* Ag4CrIr3(SO4)8 (P-1, #2): r²SCANh (remark: the magnetic order is undecided) maximum local magnetic moment 2.44 μ_B, magnetic polarization J 0.06 T
* Ce11Ni4In9 (Cmmm, #65): r²SCAN maximum local magnetic moment 1.25 μ_B, magnetic polarization J 0.19 T, magnitude of the spin polarization at the Fermi level 35 %
* Ca23CrZr4O32 (P2/m, #10): r²SCAN0 (remark: the magnetic order is undecided) maximum local magnetic moment 3.33 μ_B, magnetic polarization J 0.05 T
* clinopyroxene NaGe2VO6: r²SCAN+U maximum local magnetic moment 1.52 μ_B, magnetic polarization J 0.00 T, magnetic energy difference ΔE = E_other − EFM (lowest-energy other order) -3 meV per magnetic atom
* Sc12C5N (C2/m, #12): r²SCAN (remark: the magnetic order is undecided) maximum local magnetic moment 0.12 μ_B, magnetic polarization J 0.02 T, magnitude of the spin polarization at the Fermi level 2 %
* MnAl15W8O48 (C2, #5): HSE (remark: the magnetic order is undecided) maximum local magnetic moment 3.26 μ_B, magnetic polarization J 0.07 T
* Pd4Ag (R-3m, #166): r²SCAN (remark: the magnetic order is undecided) maximum local magnetic moment 0.42 μ_B, magnetic polarization J 0.19 T, magnitude of the spin polarization at the Fermi level 70 %, magnetic energy difference ΔE = E_other − EFM (lowest-energy other order) 0.0 meV per magnetic atom
* half-Heusler MnPtSn (F-43m, #216): r²SCAN maximum local magnetic moment 4.09 μ_B, magnetic polarization J 0.77 T, magnitude of the spin polarization at the Fermi level 25 %, magnetic energy difference ΔE = E_other − EFM (lowest-energy other order) 8 meV per magnetic atom; vs experiment: ordered moment 3.52 μB (cubic half-Heusler, for Mn, 2 K, powder neutron diffraction), net moment 1.14 μB/atom
* PrCrTeO6 (P-31c, #163): r²SCAN+rVV10 (remark: 4f moments left out) maximum local magnetic moment 2.39 μ_B, magnetic polarization J 0.00 T, magnetic energy difference ΔE = E_other − EFM (lowest-energy other order) -7 meV per magnetic atom
* SrCuZn(PO4)2 (P-1, #2): r²SCAN (remark: the magnetic order is undecided) maximum local magnetic moment 0.71 μ_B, magnetic polarization J 0.00 T, magnetic energy difference ΔE = E_other − EFM (lowest-energy other order) 0.0 meV per magnetic atom
* GdThTe6 (Amm2, #38): r²SCAN maximum local magnetic moment 7.07 μ_B
* Co16Ru47Cu (Cm): r²SCAN maximum local magnetic moment 1.40 μ_B, magnetic polarization J 0.00 T, magnitude of the spin polarization at the Fermi level 1 %
* FeSb3 (Im-3, #204): r²SCAN maximum local magnetic moment 1.70 μ_B, magnetic polarization J 0.00 T, magnitude of the spin polarization at the Fermi level 0.00 %, magnetic energy difference ΔE = E_other − EFM (lowest-energy other order) -42 meV per magnetic atom
* Mn2Pt5Ga (Cmmm, #65): r²SCAN maximum local magnetic moment 4.11 μ_B, magnetic polarization J 0.91 T, magnitude of the spin polarization at the Fermi level 34 %, magnetic energy difference ΔE = E_other − EFM (lowest-energy other order) 8 meV per magnetic atom
* Ag7ZnCr8Hf8S32 (Fmm2): r²SCAN (remark: the magnetic order is undecided) maximum local magnetic moment 2.84 μ_B, magnetic polarization J 0.25 T, magnitude of the spin polarization at the Fermi level 51 %, magnetic energy difference ΔE = E_other − EFM (lowest-energy other order) 1 meV per magnetic atom
* MnCd4In8Sn3As16 (I-4m2, #119): r²SCAN+rVV10 maximum local magnetic moment 3.70 μ_B, magnetic polarization J 0.00 T, magnitude of the spin polarization at the Fermi level 0.00 %, magnetic energy difference ΔE = E_other − EFM (lowest-energy other order) -7 meV per magnetic atom